r²SCAN run on LiBi2AuSe4 (space group C2/c) finished: volume = 26.4 Å³ per atom
r²SCAN run on ZrNbGe (space group P4/nmm) finished: volume = 18.7 Å³ per atom
GGA-PBE run on tetragonal KCrF3 finished: volume = 15.4 Å³ per atom [measured: volume 14.69 Å³/atom (diffraction)]
r²SCAN+U run on VOBr (space group Pmmn) finished: volume = 18.8 Å³ per atom [measured: volume 17.92 Å³/atom (diffraction)]
r²SCAN run on alpha-Ta2C finished: volume = 13.8 Å³ per atom [measured: volume 13.77 Å³/atom (293 K, diffraction)]
GGA-PBE run on TiWC2 (space group R-3m) finished: volume = 10.3 Å³ per atom
GGA-PBE run on γ-Ag2WO4 (space group Fd-3m) finished: volume = 15.2 Å³ per atom
GGA-PBE run on CaHfIr2 (space group Fm-3m) finished: volume = 18.2 Å³ per atom
r²SCAN+rVV10 run on IrSeBr (space group C2/m) finished: volume = 22.7 Å³ per atom
HSEsol run on RbCuHgTe2 (space group I-4m2) finished: volume = 29.7 Å³ per atom
GGA-PBE run on Sc2Hf5O13 (space group Cm) finished: volume = 14.2 Å³ per atom
r²SCAN run on Y5CdAs4 (space group I4/m) finished: volume = 25.4 Å³ per atom
r²SCAN+U run on Li2Ni3Al2O8 (space group P1) finished: volume = 8.9 Å³ per atom
GGA-PBE run on PrCo5P3 (space group Cmcm) finished: volume = 13.1 Å³ per atom
r²SCAN run on CsSrCl3 (space group Im-3) finished: volume = 36.0 Å³ per atom
r²SCAN+rVV10 run on thorium brannerite (ThTi2O6) finished: volume = 12.8 Å³ per atom [measured: volume 12.86 Å³/atom (diffraction)]
r²SCAN run on CaMgSi (space group P63/mmc) finished: volume = 22.9 Å³ per atom [measured: CaMgSi (Pnma): volume 22.68 Å³/atom (100 K, diffraction)]
r²SCAN+rVV10 run on CrGeTe3 (space group R-3) finished: volume = 28.3 Å³ per atom [measured: volume 27.36 Å³/atom (270 K, diffraction)]
GGA-PBE run on SrSeO3 (space group P2_13) finished: volume = 17.4 Å³ per atom [measured: SrSeO3 (P21/m): volume 15.29 Å³/atom (295 K, diffraction)]
r²SCAN+rVV10 run on CsLuHf2O6 (space group P-3m1) finished: volume = 13.6 Å³ per atom
r²SCAN run on colquiriite-type LiCaCoF6 finished: volume = 11.6 Å³ per atom
GGA-PBE run on Mn2Fe2Co3Ni (space group P4/mmm) finished: volume = 11.9 Å³ per atom
GGA-PBE run on LiAlB4 (space group Immm) finished: volume = 8.4 Å³ per atom
r²SCAN+rVV10 run on KHgBi (space group P-6m2) finished: volume = 36.8 Å³ per atom